Task: estimate the PET-MAD-S 1.6 (machine-learned potential) result for Mg2PbSe2Te in Cmc21, orthorhombic (remark: doubtful: it relaxed to a cell whose proportions differ from the given one's by over 8%).
Answer: B0 31 GPa

Task: estimate the DFT-r2SCAN result for Cu2SnSb in P-6m2, hexagonal.
Answer: mass density 8.023 g/cm^3, mean NN distance 2.617 Å, unit cell dimension a 4.171 Å, lattice constant c 5.050 Å and ⟨d⟩ from the Cu site to its 8 NNs 2.670 Å

Task: estimate the DFT (LDA) result for Si in C2/m, monoclinic.
Answer: lowest optical phonon frequency at Γ (imaginary shown as negative) 80.53 cm-1

Task: estimate the PET-OMat-S+D3(BJ) (machine-learned potential) result for C10H18Br2N4S2Sn in P-1, triclinic (at 2 GPa).
Answer: volume 10.1 Å3/atom
Measurements on C10H18Br2N4S2Sn (P-1) at ambient pressure find a volume of 11.75 Å³/atom (293 K, diffraction).

Task: estimate the DFT-r2SCAN result for In2Al5As4Sb3 in R3m, rhombohedral (+0.75% uniaxial strain along [0001]).
Answer: elastic strain energy 0.530 meV atom⁻¹ and axial stress under uniaxial loading (tensile positive) 0.827 GPa

Q: What does DFT-PBEsol give for Fe3Pt4Al in Pmmm, orthorhombic?
A: The net magnetic moment μ is 1.20 μ_B/atom.

Q: What does DFT-PBEsol give for Ba2ZnAsBi in P21/m, monoclinic (-2% biaxial strain in the (010) plane)?
A: The elastic strain energy is 4.751 meV atom⁻¹ and the ⟨σ∥⟩ (tension positive) is -1.057 GPa.

Task: estimate the PET-OMat-S+D3(BJ) (machine-learned potential) result for ordered Hg0.8Zn0.2Se0.8Te0.2 in Imm2, orthorhombic.
Answer: volume 29.2 Å3/atom

Q: What does DFT-PBEsol give for Au5Ag4Sb in P3m1, trigonal?
A: The D(E) averaged from about 0.2 eV below to about 0.2 eV above EF is 0.270 states/eV per atom.

Q: What does DFT-PBEsol give for TaTi3O8 in R-3?
A: The B0 is 256 GPa.

Q: What does DFT-PBEsol give for YCoGa5 in P4/mmm (+0.75% biaxial strain in the (001) plane)?
A: The volume is 16.8 Å3/atom.

Q: What does DFT-HSE06 give for ScFeO3 in R-3c, rhombohedral?
A: The calculated energy gap is 2.22 eV.

Q: What does DFT-PBEsol give for Mg6S4SeTe in Cm?
A: The volume is 24.7 Å3/atom.

Task: estimate the rev-vdW-DF2 result for N in C2/c (at 2 GPa).
Answer: volume 16.0 Å3/atom

Task: estimate the DFT (LDA) result for C16H4Cl4N4 in P-1, triclinic (at 1.5 GPa).
Answer: calculated energy gap 1.39 eV

Q: What does DFT-r2SCAN give for Cd5Zn2Se2Te5 in R3m?
A: The unit cell dimension a is 4.457 Å, the lattice constant c is 76.92 Å, the mass density is 5.606 g/cm^3, the mean NN distance is 2.702 Å, the distance from selenium to the closest atom in its first coordination shell is 2.646 Å and the longest Se bond length in the first coordination shell is 2.698 Å.